First-principles data

Task: estimate the r2SCAN result for monoclinic InMoO4F (space group C2/m) (3 GPa).
Answer: volume 14.9 Å³ per atom

Task: estimate the rSCAN result for tetragonal HfAgGa2 (space group P4/mmm).
Answer: volume 17.1 Å³ per atom

Q: What does LDA give for monoclinic InAl2NAs2 (space group Cm)?
A: The volume is 18.8 Å³ per atom.

Task: estimate the MACE-MPA-0+D3(BJ) (machine-learned potential) result for wurtzite CdSe (space group P6_3mc).
Answer: volume 29.0 Å³ per atom
Measurements on CdSe (P63mc) find a volume of 28.05 Å³/atom (diffraction).

Task: estimate the SevenNet-0 (machine-learned potential) result for SnGeSe2 (space group Cm).
Answer: volume 26.7 Å³ per atom

Task: estimate the PBEsol result for orthorhombic Al2B3N5 (space group Imm2) (-1% (001) biaxial strain).
Answer: volume 7.5 Å³ per atom

Task: estimate the r2SCAN result for MgSc2HfO6 (space group R-3).
Answer: volume 12.1 Å³ per atom

Task: estimate the LDA result for tetragonal Pd5ZnSe (space group P4/mmm).
Answer: volume 15.0 Å³ per atom

Task: estimate the PBEsol result for rhombohedral HfGe4SiN8 (space group R3m).
Answer: volume 10.3 Å³ per atom

Q: What does PET-MAD-S 1.6 (machine-learned potential) give for orthorhombic W3VC4 (space group Amm2)?
A: The volume is 10.2 Å³ per atom.

Task: estimate the HSE06 result for CsBrF6 (space group R-3m).
Answer: volume 20.3 Å³ per atom
As measured, CsBrF6 (R-3) has a volume of 17.48 Å³/atom (diffraction).

Q: What does PET-OMat-S (machine-learned potential) give for orthorhombic CuIr3 (space group Cmmm) (-2.4% [100] uniaxial strain)?
A: The volume is 13.9 Å³ per atom.

Q: What does BEEF-vdW give for beta-KrF2 (space group P42/mnm)?
A: The volume is 22.3 Å³ per atom.

Task: estimate the r2SCAN result for tetragonal Pb6CdTe7 (space group I4/mmm).
Answer: volume 34.0 Å³ per atom

Q: What does PBEsol give for monoclinic Hg6SeSTe4 (space group C2)?
A: The volume is 28.3 Å³ per atom.

Q: What does HSE06 give for orthorhombic MgHfZnGa (space group Pmmm) (+2.25% (010) biaxial strain)?
A: The volume is 18.2 Å³ per atom.